formula  symmetry  case  measured  functional  remark  result
BaInAlO4  I4mm, no. 107  -  -  LDA+U+SOC  -  average electron effective mass 0.26 m0
RbPbP  P6_3mc, no. 186  -  -  HSE06  -  theoretical band gap 0.8 eV
CuNCO  Cm, no. 8  [010] axis strained uniaxially by +1.2%  -  r2SCAN  -  average electron effective mass 1.32 m0
Zr2NbNi4Si4  Imm2, no. 44  -  -  WC  -  average DOS within approximately ±0.4 eV of the Fermi level 0.520 states/eV per atom
Bi2S3  Pccn, no. 56  (001) in-plane biaxial strain of +1.6%  unstrained Bi2S3 (orthorhombic, Pnma): band gap = 1.3 eV  HSE06  -  theoretical band gap 2.5 eV
Mg4RhHg2Ag  R-3m  -  -  optB88-vdW  -  average DOS within approximately ±0.2 eV of the Fermi level 0.335 states/eV per atom
Ti4Ge3O  Cmmm, no. 65  -  -  HSE06  -  average volume per atom 15 Å³ per atom
VZr4S6Se4  P3m1  -  -  HSE06  -  average DOS within approximately ±0.4 eV of the Fermi level 0.118 states/eV per atom; spin polarization near the Fermi level 67.80 %; largest local spin magnetic moment μ_spin 1.767 Bohr magnetons
Hg3SSe2  P3m1  +2% uniaxial strain along [0001], other dimensions held  -  r2SCAN  -  average nearest-neighbor distance 2.650 angstrom; shortest center-to-vertex distance in the Se coordination polyhedron 2.682 angstrom; largest Se–ligand distance in the first coordination shell 2.720 angstrom
CSe2  Cmce  at 0.5 GPa  -  rVV10  -  average volume per atom 27 Å³ per atom
RbIn2TlSe4  P-6m2, no. 187  -  -  LDA  doubtful: it includes the strain energy of another functional's geometry  enthalpy of formation -0.6 eV atom⁻¹
BaMgAg2Al  C2  -  -  N12  doubtful: it includes the strain energy of another functional's geometry  enthalpy of formation -0.1 eV atom⁻¹
CrPd2Ag  P4/mmm  at 16 GPa  -  PBEsol  -  net magnetization 0.8 Bohr magnetons per atom
Ru4NiCu3Al8  Amm2  +1% biaxial strain in the (010) plane  -  PBEsol  -  average volume per atom 13 Å³ per atom
TiSn2PtSe8  Cm, no. 8  -  -  rev-vdW-DF2  -  average volume per atom 24 Å³ per atom
CCl3F3Ge  C2/m, no. 12  at the lattice parameters of CCl3F3Si  -  BEEF-vdW  -  theoretical band gap 4.8 eV
C12H12Br4CuN2  P-1, no. 2  -  -  PBEsol+DMFT  -  long-time d-shell moment in the paramagnet (maximum over sites) 0.214 Bohr magnetons; instantaneous d-shell moment (maximum over sites) 0.554 Bohr magnetons
Ti4TaC5  I4/m, no. 87  -  -  PET-OMAD-S (machine-learned potential)  -  Voigt–Reuss–Hill shear modulus 169.8 GPa; E_Hill 417.8 GPa; C11 523.9 GPa; C12 139.1 GPa; C13 108.5 GPa; C33 563.8 GPa
MgAu5Ag2  I4/mmm, no. 139  (100) in-plane biaxial strain of -0.75%  -  MS-B86bl  -  average DOS within approximately ±0.2 eV of the Fermi level 0.290 states/eV per atom
C3H12BN  R3m, no. 160  under 3 GPa  -  LDA  -  hole effective mass mh* harmonically averaged over directions 2.610 m0
MgZnHfO4  Cm, no. 8  -  -  MACE-MPA-0+D3(BJ) (machine-learned potential)  -  enthalpy of formation -2.8 eV atom⁻¹
Ti6IrPt  Pm-3  -  -  v2-sregTM  -  average DOS within approximately ±0.2 eV of the Fermi level 1.305 states/eV per atom
Mo6AlSi  P4/mmm, no. 123  -  -  PBEsol  -  average DOS within approximately ±0.2 eV of the Fermi level 0.839 states/eV per atom
Co3Au3Sn2  Pm, no. 6  [010] axis strained uniaxially by -1%  -  HSE12s  -  net magnetization 0.0 Bohr magnetons per atom